In2V2O3S3 [C2], +0.8% biaxial strain in the (001) plane by CHGNet 0.3.0 (machine-learned potential) -> strain energy E_s 0.485 meV per atom, mean biaxial stress (tension positive) 0.574 GPa
Zr2GeSiO8 [R3m], at 6 GPa by PET-OMat-S (machine-learned potential) -> atomic volume 24 Å^3/atom
InAlPSb [Pmm2], -0.75% biaxial strain in the (010) plane by HSE06 -> computed lowest direct band-gap energy E_dir 0.781 eV
Ga2AlAs3 [Imm2], +2% uniaxial strain along [010] by PBEsol -> computed lowest direct band-gap energy E_dir 0.736 eV
MgSnN2 [P3m1] by PBEsol -> elastic constant C44 48.17 GPa
Pt2SiGe [Pmc21], -0.5% biaxial strain in the (001) plane by PBE -> atomic volume 16 Å^3/atom
Ba2SnTiO6 [Amm2], +1% uniaxial strain along [001] by PBEsol -> distance from tin to the furthest atom in its first coordination sphere 2.076 Å, average strain perpendicular to the loading direction -0.180 %
Cd2ZnTe3 [I-4m2], at 2 GPa by PBEsol -> volume strain ε_V -4.001 %
MgLaScO4 [I4mm], at 4 GPa by PBEsol -> lattice parameter a 3.765 Å, unit-cell parameter c 11.64 Å, density 5.476 g/cm3, average nearest-neighbor distance 1.965 Å, shortest bond length from Sc to its first coordination sphere 2.013 Å, distance from scandium to the furthest atom in its first coordination sphere 2.013 Å
wurtzite magnesium oxide [P6_3mc], +3% shear strain between [11-20] and [1-100] by MACE-MPA-0 (machine-learned potential) -> strain energy E_s 1.743 meV per atom, tangential stress 1.534 GPa
Hf4Zr4C3N5 [Cm] by r²SCAN+SOC -> computed E_gap 0.0 eV
Sc3In2N5 [I4/mmm] by PET-MAD-S 1.6 (machine-learned potential) -> formation energy from the elements -1.3 eV per atom
Ru3PtPdSi5 [P4mm] by optB86b-vdW (remark: doubtful) -> mean density of states in a window of roughly ±0.2 eV centred on E_F 0.270 states/eV per atom
Pt4GeSi [P-6m2], at 6 GPa by PBE -> atomic volume 15 Å^3/atom
W [Im-3m] by r²SCAN+rVV10 -> atomic volume 16 Å^3/atom; vs experiment: volume = 15.85 Å³/atom (diffraction)
CoSe (cobalt(II) selenide) [P6_3/mmc], at 2 GPa by PET-OMat-S (machine-learned potential) -> atomic volume 14 Å^3/atom; vs experiment: CoSe (P63/mmc) at ambient pressure: volume = 15.12 Å³/atom (diffraction)
LaRu2As2 [I4/mmm] by PBE -> ρ_0 × λ (∥ c) 8.711 10⁻¹⁶ Ω m²
Zn2SSe [P-4m2], +0.5% biaxial strain in the (001) plane by CHGNet 0.3.0+D3(BJ) (machine-learned potential) -> strain energy E_s 0.093 meV per atom, mean biaxial stress (tension positive) 0.156 GPa
In5GaSbBi5 [Pmm2] by r²SCAN+D3(BJ) (remark: doubtful: the average over energy may be far from the value at the Fermi level itself, and can even change the other way) -> mean density of states in a window of roughly ±0.4 eV centred on E_F 0.313 states/eV per atom
Zn3SeTe2 [Imm2] by PBEsol -> direction-averaged hole mass m_h (harmonic mean) 0.192 m_e, G_VRH 25.36 GPa, polycrystalline Young's modulus (Hill) 65.91 GPa, Poisson's ratio (Voigt–Reuss–Hill average) 0.299, longitudinal wave velocity of the polycrystalline aggregate 3.962 km/s
Ta5C6 [P6_3/mcm] by PET-OMAD-S (machine-learned potential) -> B_0 251 GPa
MgZnTe2 [P3m1], -2.4% biaxial strain in the (0001) plane by PBE+D3 -> average electron effective mass 0.13 m_e
AgAlTe2 [P-3m1], +1.5% biaxial strain in the (0001) plane by PBE -> lattice parameter a 4.131 Å, unit-cell parameter c 6.975 Å, density 6.283 g/cm3, average nearest-neighbor distance 2.912 Å, shortest bond length from Al to its first coordination sphere 2.867 Å, distance from aluminum to the furthest atom in its first coordination sphere 2.867 Å
Ba3SrTe4 [Pm-3m], +2% uniaxial strain along [110] by PBEsol -> average electron effective mass 0.35 m_e